Simulation summary

MoSeS (space group P-3m1) | r²SCAN+rVV10 | computed min. direct gap: 1.62 eV
Ga7As3O18 (space group P-1) | r²SCAN+rVV10 | cell volume per atom: 10 Å^3/atom
CuInSe2 (space group Cmmm) | r²SCAN+rVV10 | calculated density: 5.48 g/cm^3 | energy above the convex hull of competing phases: 62 meV per atom | cohesive energy E_c: 3.52 eV atom⁻¹ | electronic density of states at the Fermi level N(E_F): 0.00 per eV per atom [measured: CuInSe2 (I-42d): density = 5.75 g/cm³, cohesive energy = 3.239 eV per atom (heat of atomization)]
PbLaBiO6 (space group P312) | DFT (r2SCAN) | bulk modulus: 118 GPa
BaY2Hf4S12 (space group C2/m) | r²SCAN+rVV10 | calculated density: 4.81 g/cm^3 | energy above the convex hull of competing phases: 33 meV per atom | cohesive energy E_c: 5.96 eV atom⁻¹
Ti5SiSb3 (space group P6_3/mcm), interstitial O | DFT (PBEsol) | binding energy (BE) of one additional O atom: 1.76 eV | ΔV on adding one O atom: 13.0 Å³ | change in total magnetic moment of the cell on adding one O atom: 0.00 μ_B
Y13Ir3O24 (space group R-3) | hybrid DFT (HSE06) | enthalpy of formation: -3.1 eV atom⁻¹
FeCo2B (space group Pnma) | DFT (r2SCAN) | calculated density: 8.06 g/cm^3 | energy above the convex hull of competing phases: 74 meV per atom | cohesive energy E_c: 5.24 eV atom⁻¹ | electronic density of states at the Fermi level N(E_F): 0.59 per eV per atom
AuCd16Ge8Si8P31 (space group P1), (011) face | DFT (r2SCAN) | surface energy per unit area: 0.8 J m-2
Cd3Te2Cl2 (space group C2/c) | r²SCAN+rVV10 | cell volume per atom: 30 Å^3/atom
ThAl4 (space group P6/mmm) | DFT (r2SCAN) | magnetic moment: 0.0 μB/atom
SrCuSbS3 (space group Pmn2_1) | r²SCAN+rVV10 | computed energy gap: 1.2 eV
Sc11Te16 (space group P2/m) | r²SCAN+rVV10 | enthalpy of formation: -1.4 eV atom⁻¹
Ti4Re2O (space group Fd-3m) | DFT (r2SCAN) | calculated density: 9.74 g/cm^3 | energy above the convex hull of competing phases: 118 meV per atom | cohesive energy E_c: 6.24 eV atom⁻¹ | electronic density of states at the Fermi level N(E_F): 0.41 per eV per atom
Nb3Ni2Si (space group Cmcm) | DFT (r2SCAN) | calculated density: 7.91 g/cm^3 | energy above the convex hull of competing phases: 128 meV per atom | cohesive energy E_c: 5.88 eV atom⁻¹ | electronic density of states at the Fermi level N(E_F): 1.03 per eV per atom
KTa14Nb8Bi4 (space group P4/mmm) | DFT (r2SCAN) | magnetic moment: 0.0 μB/atom
Lu7BiO12 (space group C2/c) | DFT (r2SCAN) | calculated density: 9.46 g/cm^3 | energy above the convex hull of competing phases: 20 meV per atom | cohesive energy E_c: 6.85 eV atom⁻¹
MnFe4Co6Si (space group Immm) | DFT (r2SCAN) | largest atomic magnetic moment: 3.35 μ_B | magnetization: 2.13 T | Fermi-level spin polarization magnitude: 62 % | energy of the lowest non-ferromagnetic order relative to the ferromagnetic state: 134 meV per magnetic atom
LiCuO2 (space group P2_1/m) | r²SCAN+U+rVV10 | enthalpy of formation: -1.2 eV atom⁻¹
Cd4Te3Se (space group P63mc), (21-30) surface | DFT (r2SCAN) | surface energy per unit area: 0.2 J m-2
LiBaMgGaSiN4 (space group I-4) | an estimate of Ce³⁺'s light (r²SCAN+U ΔSCF and a learned potential's force constants, scaled to measurement) | estimated E_em (Ce³⁺, 5d→4f): 1.88 eV
Co4Al2CAs (space group P4mm) | DFT (r2SCAN) | cell volume per atom: 12 Å^3/atom
Tl3Y5O12 (space group R-3), gap: HSE06, wavelength: 589, thickness: 500 | r²SCAN with independent particles and HSE06's gap | polarization anisotropy of the absorption onset: 0.01 eV | linear absorption coefficient at a wavelength of 589 nm: 0.00 per μm | photovoltaic efficiency limit for an absorber thickness of 500 nm: 3.2 % | ion-clamped dielectric constant within the independent-particle approximation (IPA): 4.24 | Abbe number (ν_d): 16.8
KZn4P3 (space group Cmcm) | DFT (r2SCAN) | magnetic moment: 0.0 μB/atom
Li2TlMgSbSe4 (space group P6_3mc) | hybrid DFT (HSE06) | computed min. direct gap: 1.07 eV
Sr3Si2As4 (space group C2/c) | derived from HSE06, and from the study of doping limits (r²SCAN+rVV10, against HSE06's band edges) | energy span from the hole-doping limit to the electron-doping limit: 2.42 eV
Os4Ir5 (space group I4/mmm) | DFT (r2SCAN) | enthalpy of formation: 0.0 eV atom⁻¹
Ti4WO11 (space group P21/m), (100) surface | band alignment in G0W0 (on r²SCAN's bands) | IP (G0W0): 9.88 eV | EA (G0W0, most stable surface): 6.92 eV
NaMnW2O8 (space group P-1) | DFT (r2SCAN) | rigidity modulus: 49 GPa | Young's modulus: 124 GPa
AgZn6AlTe2S6 (space group Cm) | DFT (r2SCAN) | cell volume per atom: 22 Å^3/atom
CaPrGe3 (space group Cmcm) | DFT (r2SCAN) | cell volume per atom: 24 Å^3/atom
danburite (CaSi2B2O8), (201) face | DFT (r2SCAN) | surface energy per unit area: 0.8 J m-2